When orthorhombic PtSbTe (Pmn2_1) is calculated with MACE-MPA-0 (machine-learned potential), the Voigt–Reuss–Hill shear modulus is 32.64 GPa, the VRH Young's modulus is 86.90 GPa, the ν (Hill average) is 0.331, the vL (polycrystal) is 3.646 km s⁻¹, the aggregate shear-wave velocity VS is 1.832 km s⁻¹ and the Debye temperature ΘD from the average sound velocity is 208.4 K.

When hexagonal FrGaTe2 (P6_3/mmc) is calculated with PET-MAD-S 1.6 (machine-learned potential), the Voigt–Reuss–Hill shear modulus is 8.96 GPa, the VRH Young's modulus is 24.56 GPa, the elastic tensor component C11 is 38.61 GPa, the elastic tensor component C12 is 32.37 GPa, the elastic tensor component C13 is 17.94 GPa and the elastic tensor component C33 is 72.78 GPa.

When HgZn2Se3 (C2) is calculated with Stillinger-Weber (force field), the Voigt–Reuss–Hill shear modulus is 21.15 GPa, the VRH Young's modulus is 59.56 GPa, the ν (Hill average) is 0.408, the vL (polycrystal) is 4.430 km s⁻¹, the aggregate shear-wave velocity VS is 1.746 km s⁻¹ and the Debye temperature ΘD from the average sound velocity is 208.1 K.

When tetragonal Sr2ScAgO4 (P4/mmm) is calculated with MACE-MPA-0+D3(BJ) (machine-learned potential), the Voigt–Reuss–Hill shear modulus is 29.06 GPa, the VRH Young's modulus is 78.83 GPa, the elastic tensor component C11 is 197.7 GPa, the elastic tensor component C12 is 34.79 GPa, the elastic tensor component C13 is 36.72 GPa and the elastic tensor component C33 is 212.6 GPa.

When tetragonal CoIr5 (P4/mmm) is calculated with MACE-MPA-0 (machine-learned potential), the Voigt–Reuss–Hill shear modulus is 201.1 GPa, the VRH Young's modulus is 508.5 GPa, the elastic tensor component C11 is 689.0 GPa, the elastic tensor component C12 is 194.3 GPa, the elastic tensor component C13 is 246.9 GPa and the elastic tensor component C33 is 503.5 GPa.

When orthorhombic La2Co2NiPtAs4 (C222) is calculated with DFT-r2SCAN (remark: doubtful), the Voigt–Reuss–Hill shear modulus is 40.99 GPa, the VRH Young's modulus is 108.6 GPa, the highest phonon frequency at q = 0 for the cell used in the calculation is 245.5 1/cm, the ν (Hill average) is 0.324, the vL (polycrystal) is 4.289 km s⁻¹ and the aggregate shear-wave velocity VS is 2.187 km s⁻¹.

We ran DFT-r2SCAN on zinc-blende aluminium nitride and found that its Voigt–Reuss–Hill shear modulus is 133.8 GPa, its VRH Young's modulus is 331.9 GPa, its elastic tensor component C11 is 311.5 GPa, its elastic tensor component C12 is 163.6 GPa, its elastic tensor component C44 is 198.9 GPa and its ν (Hill average) is 0.240. Experimentally, AlN (P63mc) has a shear modulus of 131 GPa, a Young's modulus of 350 GPa (typical value) and a Poisson's ratio of 0.237 (ceramic).

We ran DFT-PBEsol on Na4AuI2Cl (P2/m) and found that its Voigt–Reuss–Hill shear modulus is 10.01 GPa, its VRH Young's modulus is 25.57 GPa, its highest phonon frequency at q = 0 for the cell used in the calculation is 194.4 1/cm, its ν (Hill average) is 0.278, its vL (polycrystal) is 2.773 km s⁻¹ and its aggregate shear-wave velocity VS is 1.538 km s⁻¹.

We ran DFT-PBEsol on LiBiF6 (P312) and found that its Voigt–Reuss–Hill shear modulus is 14.93 GPa, its VRH Young's modulus is 36.89 GPa, its elastic tensor component C11 is 40.19 GPa, its elastic tensor component C12 is 12.03 GPa and its elastic tensor component C13 is 12.88 GPa.

When MgYFe4 (F-43m) is calculated with PET-OMat-S (machine-learned potential), the Voigt–Reuss–Hill shear modulus is 53.36 GPa, the VRH Young's modulus is 128.8 GPa, the elastic tensor component C11 is 137.0 GPa, the elastic tensor component C12 is 41.49 GPa, the elastic tensor component C44 is 57.45 GPa and the ν (Hill average) is 0.207.

We ran PET-OMat-S+D3(BJ) (machine-learned potential) on tetragonal Rb2ZrCl4Br2 (I4/m) and found that its Voigt–Reuss–Hill shear modulus is 5.71 GPa, its VRH Young's modulus is 14.99 GPa, its elastic tensor component C11 is 22.94 GPa, its elastic tensor component C12 is 6.29 GPa, its elastic tensor component C13 is 10.14 GPa and its elastic tensor component C33 is 20.61 GPa.

When tetragonal MgTiZn (P4/nmm) is calculated with MACE-MPA-0 (machine-learned potential) (remark: doubtful: it relaxed to a cell whose proportions differ from the given one's by over 8%), the Voigt–Reuss–Hill shear modulus is 21.15 GPa, the VRH Young's modulus is 57.22 GPa, the elastic tensor component C11 is 93.17 GPa, the elastic tensor component C12 is 37.51 GPa, the elastic tensor component C13 is 63.95 GPa and the elastic tensor component C33 is 67.12 GPa.

We ran DFT-r2SCAN on tetragonal Rb2NaIrCl6 (I4/m) and found that its Voigt–Reuss–Hill shear modulus is 8.97 GPa, its VRH Young's modulus is 24.15 GPa, its elastic tensor component C11 is 41.74 GPa, its elastic tensor component C12 is 18.86 GPa and its elastic tensor component C13 is 18.09 GPa.

When tetragonal InAl2P2As (I-4m2) is calculated with MACE-MPA-0 (machine-learned potential), the Voigt–Reuss–Hill shear modulus is 36.06 GPa, the VRH Young's modulus is 94.18 GPa, the elastic tensor component C11 is 143.2 GPa, the elastic tensor component C12 is 38.30 GPa, the elastic tensor component C13 is 66.59 GPa and the elastic tensor component C33 is 100.2 GPa.

When In2GaAsSb2 (I-4m2) is calculated with PET-MAD-S 1.6 (machine-learned potential), the Voigt–Reuss–Hill shear modulus is 24.34 GPa, the VRH Young's modulus is 62.47 GPa, the elastic tensor component C11 is 83.64 GPa, the elastic tensor component C12 is 21.33 GPa, the elastic tensor component C13 is 37.87 GPa and the elastic tensor component C33 is 70.79 GPa.

When cubic MgTaIrZn (F-43m) is calculated with SevenNet-0 (machine-learned potential), the Voigt–Reuss–Hill shear modulus is 21.09 GPa, the VRH Young's modulus is 60.65 GPa, the elastic tensor component C11 is 195.6 GPa, the elastic tensor component C12 is 146.2 GPa, the elastic tensor component C44 is 18.96 GPa and the ν (Hill average) is 0.438.

When trigonal CaMg2AsBi (P3m1) is calculated with PET-MAD-S 1.6 (machine-learned potential), the Voigt–Reuss–Hill shear modulus is 27.80 GPa, the VRH Young's modulus is 68.53 GPa, the elastic tensor component C11 is 79.41 GPa, the elastic tensor component C12 is 31.35 GPa, the elastic tensor component C13 is 22.45 GPa and the elastic tensor component C33 is 74.05 GPa.

When SnZrICl5 (P1) is calculated with PET-OMAD-S (machine-learned potential), the Voigt–Reuss–Hill shear modulus is 7.36 GPa, the VRH Young's modulus is 18.28 GPa, the highest phonon frequency at q = 0 for the cell used in the calculation is 322.5 1/cm, the alloy formation enthalpy from the R-3 parent compounds SnZrCl6 and SnZrI6 is 3.057 meV atom⁻¹, the ν (Hill average) is 0.242 and the vL (polycrystal) is 2.465 km s⁻¹.

When orthorhombic Sr2Bi2Se7 (Imma) is calculated with SevenNet-0 (machine-learned potential), the Voigt–Reuss–Hill shear modulus is 9.23 GPa, the VRH Young's modulus is 25.54 GPa, the ν (Hill average) is 0.383, the vL (polycrystal) is 2.983 km s⁻¹, the aggregate shear-wave velocity VS is 1.299 km s⁻¹ and the Debye temperature ΘD from the average sound velocity is 138.1 K.

When cubic Pd6HfSn (Fm-3m) is calculated with PET-OMAD-S (machine-learned potential), the Voigt–Reuss–Hill shear modulus is 78.83 GPa, the VRH Young's modulus is 204.3 GPa, the highest phonon frequency at q = 0 for the cell used in the calculation is 207.6 1/cm, the alloy formation enthalpy from the Pm-3m parent compounds Pd3Sn and Pd3Hf is 25.03 meV atom⁻¹, the ν (Hill average) is 0.296 and the vL (polycrystal) is 4.655 km s⁻¹.

We ran rigid-ion Morse (force field) on triclinic ordered BaSi0.25Ge0.75O3 (P1) and found that its Voigt–Reuss–Hill shear modulus is 17.88 GPa, its VRH Young's modulus is 45.80 GPa, its highest phonon frequency at q = 0 for the cell used in the calculation is 952.3 1/cm, its alloy formation enthalpy from the P212121 parent compounds BaSiO3 and BaGeO3 is 1.600 meV atom⁻¹, its ν (Hill average) is 0.281 and its vL (polycrystal) is 3.523 km s⁻¹.

When germanium-III is calculated with DFT-PBEsol, the Voigt–Reuss–Hill shear modulus is 47.68 GPa, the VRH Young's modulus is 113.5 GPa, the energy relative to the diamond cubic phase is 106.7 meV atom⁻¹, the ν (Hill average) is 0.190 and the Vickers hardness HV from an empirical formula is 7.200 GPa. As measured, Ge (Fd-3m) has a shear modulus of 54.5 GPa (isotropic aggregate from single-crystal elastic constants), a Young's modulus of 132 GPa, a Poisson's ratio of 0.207 (isotropic average of measured elastic constants) and a Vickers hardness of 8 GPa.

We ran SevenNet-l3i5 (machine-learned potential) on Zn2Si2Bi3Sb (C2) and found that its Voigt–Reuss–Hill shear modulus is 11.20 GPa, its VRH Young's modulus is 30.50 GPa, its ν (Hill average) is 0.362, its vL (polycrystal) is 2.890 km s⁻¹, its aggregate shear-wave velocity VS is 1.344 km s⁻¹ and its Debye temperature ΘD from the average sound velocity is 142.9 K.

When monoclinic Cs3Rb3Cl2Br4 (C2) is calculated with HSE12, the Voigt–Reuss–Hill shear modulus is 6.31 GPa, the VRH Young's modulus is 16.16 GPa, the highest phonon frequency at q = 0 for the cell used in the calculation is 111.4 1/cm, the alloy formation enthalpy from the Immm parent compounds Cs3ClBr2 and Rb3ClBr2 is 4.638 meV atom⁻¹, the ν (Hill average) is 0.281 and the vL (polycrystal) is 2.502 km s⁻¹.